According to HSE03, BeCu2Cl4 in I-42m (at 8 GPa) has a calculated Eg of 4.05 eV.
According to r2SCAN+SOC, orthorhombic La2MgSr in Pmm2, No. 25 (on the lattice of CaMgLa2) has a calculated Eg of 0.00 eV.
At the r2SCAN+D3(BJ)+SOC level, monoclinic AgKCsSb in P2_1/m, No. 11 (-3.6% biaxial strain in the (001) plane) shows a calculated Eg of 1.09 eV.
According to TASK, orthorhombic GaIn5P5As in Pmm2, No. 25 (on the lattice of In5GaP5Sb) has a calculated Eg of 1.31 eV.
According to rev-vdW-DF2, trigonal GaIn3P2As2 in P3m1, No. 156 has a calculated Eg of 0.00 eV.
At the HSE03 level, tetragonal AlZn3Ni4 in I4/mmm, No. 139 (at 2.5 GPa) shows a calculated Eg of 0.00 eV.
According to HISS, HfZr2TiO8 in Pm (at 1.5 GPa) has a calculated Eg of 5.95 eV.
At the hybrid DFT (HSE06) level, rhombohedral Lu2OSeF2 in R-3m, No. 166 shows a calculated Eg of 3.78 eV.
At the hybrid DFT (HSE06) level, tetragonal Ge2Si in I4_1/amd, No. 141 (+2% biaxial strain in the (110) plane) shows a calculated Eg of 0.75 eV.
At the ωB97X level, tetragonal Na2O in P4_2/mnm, No. 136 shows a calculated Eg of 7.02 eV.
When HgCl2 (Pnma) is measured, the band gap is 4.4 eV. At the DD-r2SCANH level, trigonal HgCl2 in P3m1, No. 156 shows a calculated Eg of 4.29 eV.
At the PBE0-1/3 level, tetragonal Ga2CuAgSe4 in I-4, No. 82 (at 4 GPa) shows a calculated Eg of 2.87 eV.
As measured, SiC (8-layer polytype, P63mc) at ambient pressure has a band gap of 2.8 eV (optical). At the DD-RSH-CAM level, 8H-SiC in P6_3mc, No. 186 (at 7.5 GPa) shows a calculated Eg of 2.90 eV.
At the rVV10 level, tetragonal RhVMo2 in P4/mmm, No. 123 (on the lattice of Ta2VRh) shows a calculated Eg of 0.00 eV.
At the hybrid DFT (HSE06) level, rhombohedral Hg2Pb3SSe4 in R3m, No. 160 (on the lattice of Cd3Hg2SSe4) shows a calculated Eg of 0.42 eV.
At the rVV10 level, tetragonal PtK2Br4 in P4/mmm, No. 123 (on the lattice of K2PtCl4) shows a calculated Eg of 1.09 eV.